First-principles data

PET-OMAD-S (machine-learned potential) predicts that MgO has an atomic volume of 9.4 Å³/atom. In experiments on it, the volume is 9.34 Å³/atom (300 K, diffraction).

PBE+D3 gives hexagonal Bi5Pb [P-62m] (at a pressure of 6 GPa) (remark: doubtful) a mean density of states in a window of roughly ±0.2 eV centred on E_F of 0.516 states/eV per atom.

r2SCAN gives monoclinic ordered Ta0.2Nb0.8N [Cm] ([001] axis strained uniaxially by -1%) a distance from N to its farthest first-shell neighbor of 2.239 angstrom and a ⟨ε_⊥⟩ of 0.218 %.

LDA gives α-HgI2 [P42/nmc] an atomic volume of 38.3 Å³/atom. Measurements on HgI2 (P42/nmc) find a volume of 39.46 Å³/atom (diffraction).

PBE predicts that monoclinic PbSnGeSi3N8 [Pm] (+1% equibiaxial strain in (001)) has an atomic volume of 13.1 Å³/atom.

MACE-MPA-0 (machine-learned potential) predicts that trigonal SnZrSr2S6 [P-3m1] has a formation energy of -1.28 eV/atom.

PBEsol gives monoclinic NiIr2PtSi4 [Pm] a mean density of states in a window of roughly ±0.2 eV centred on E_F of 0.198 states/eV per atom.

SCAN gives monoclinic TaInSe4 [P2/m] a mean density of states in a window of roughly ±0.2 eV centred on E_F of 0.166 states/eV per atom.

PBE gives orthorhombic Zn2CdS2Te [Imm2] (at the lattice parameters of MgZn2S2Te) a CBM effective mass of 0.11 mₑ.

PBE gives tetragonal AlCo2Ti [P4/mmm] (+1% equibiaxial strain in (110)) a magnetization M of 0.23 μB per atom. In the lab, unstrained AlCo2Ti (Fm-3m) shows a saturation moment per atom of 0.1875 μB (5 K, SQUID magnetometry).

MACE-MPA-0 (machine-learned potential) gives tetragonal VAlAs2Br2 [I-4m2] a formation energy of -0.33 eV/atom.

Stillinger-Weber (force field) predicts that rhombohedral ordered ZnS0.2Te0.8 [R3m] has a lowest zone-center optical phonon frequency (negative if imaginary) of 36.90 1/cm.

GLLB-SC gives Mg2ScNbO6 [P4/mmm] (remark: doubtful) a harmonic mean of the directional hole effective masses of 1.733 mₑ.

PBE0@PBE predicts that trigonal ordered Sn0.5Ge0.5O2 [P321] (at a pressure of 2 GPa) has a calculated minimum direct band gap of 4.662 eV.

GFN1-xTB (tight binding) predicts that Sn [Fd-3m] (at 8 GPa) has a compression modulus of 92 GPa. In experiments on Sn (diamond cubic (alpha), Fd-3m) at ambient pressure, the bulk modulus is 43 GPa.

PBEsol gives tetragonal ZrO2 ([110] axis strained uniaxially by +0.75%) an a-axis lattice constant of 3.595 angstrom, a cell parameter along the c axis of 5.173 angstrom, a density of 6.122 g/cc, a mean NN distance of 2.076 angstrom, a minimum first-shell distance around Zr of 2.076 angstrom and a distance from Zr to its farthest first-shell neighbor of 2.076 angstrom. When unstrained ZrO2 (tetragonal, P42/nmc) is measured, a = 5.11 Å (face-centred fluorite-type cell) and the density is 6.09 g/cm³ (ceramic, Y2O3-stabilised).